Crystal & Symmetry & System & Method & Remark & Result & measured \\
\hline
Sb2Te3 & P21/m & - & r2SCAN+D4 & - & atomic volume 35.1 Å³/atom & Sb2Te3 (R-3m): volume 31.24 Å³/atom (diffraction) \\
Pt2Pd3Ni3 & Pmmm & - & EAM (force field) & - & atomic volume 13.3 Å³/atom & - \\
ZrSnSe$_4$ & No. 10 & - & LDA (VWN) & - & computed electronic band gap 0.00 eV & - \\
Mg$_3$HgN$_2$O & No. 123 & - & hybrid DFT (HSE06) & - & bulk modulus 129 GPa & - \\
NiCdF$_6$ & No. 148 & +2% uniaxial strain along [0001], other dimensions held & DFT (r2SCAN) & doubtful & hole eff. mass (directional harmonic avg.) 4.237 m0 & - \\
ordered PdSe$_{0.5}$S$_{1.5}$ & No. 4 & -2.4% biaxial strain in the (001) plane, other dimensions held & M06-SX & - & computed smallest valence-to-conduction band gap at the same k-point 2.010 eV & - \\
CaRhO$_6$Br & No. 149 & - & PBEsol+DMFT & - & maximum long-time d-shell magnetic moment in the paramagnetic phase 0.000 μ_B; instantaneous d-shell moment (maximum over sites) 1.115 μ_B & - \\
UCoSb & No. 216 & - & DFT-PBEsol & without LO-TO splitting & maximum zone-center phonon frequency (no LO-TO splitting) 171 cm⁻¹ & - \\